{"compound": "CsKSiH6(110) surface", "space_group": "F-43m", "system": "11.4 Å film", "method": "DFT-r2SCAN", "theoretical Eg^dir [eV]": 2.709}
{"compound": "KLiO(001) surface", "space_group": "Cmce", "system": "12.8 Å film", "method": "DFT-HSE06", "theoretical Eg^dir [eV]": 3.252}
{"compound": "cesium hydrosulfide(101) surface", "space_group": "I4/m", "system": "6.0 Å film", "method": "AM05", "theoretical Eg^dir [eV]": 3.648}
{"compound": "SrPb2F6", "space_group": "Immm", "system": "(001) surface, 12.4 Å film", "method": "sX-LDA", "theoretical Eg^dir [eV]": 5.986}
{"compound": "BaCuSb", "space_group": "P63/mmc", "system": "(11-20) surface, 4.5 Å film", "method": "DFT-HSE06", "theoretical Eg^dir [eV]": 1.609}
{"compound": "CsBi2F7(100) surface", "space_group": "Cmmm", "system": "7.3 Å film", "method": "DFT-HSE06", "theoretical Eg^dir [eV]": 5.064}
{"compound": "AgZnAsO4(100) surface", "space_group": "I-4", "system": "5.0 Å film", "method": "HISS+SOC", "theoretical Eg^dir [eV]": 4.771}
{"compound": "Rb2CaCl2I2", "space_group": "I4/mmm", "method": "DFT-HSE06", "theoretical Eg^dir [eV]": 5.151, "harmonic mean of the directional hole effective masses [mₑ]": 1.374}
{"compound": "dipotassium ditelluride(11-20) surface", "space_group": "P6_3/mmc", "system": "11.1 Å film", "method": "DFT-PBEsol", "theoretical Eg^dir [eV]": 0.810}
{"compound": "In4AlP3Sb2(100) surface", "space_group": "I-4m2", "system": "6.4 Å film", "method": "r2SCAN+D3(BJ)-ATM", "theoretical Eg^dir [eV]": 0.872}
{"compound": "MgZnO2", "space_group": "Pmma", "method": "HSE12", "theoretical Eg^dir [eV]": 5.139, "measured": "MgZnO2 (alloy, P63mc): band gap = 4.5 eV (film)"}
{"compound": "ScNbPt2Sn2(100) surface", "space_group": "Pmn2_1", "system": "4.4 Å film", "method": "HSEsol", "theoretical Eg^dir [eV]": 0.420}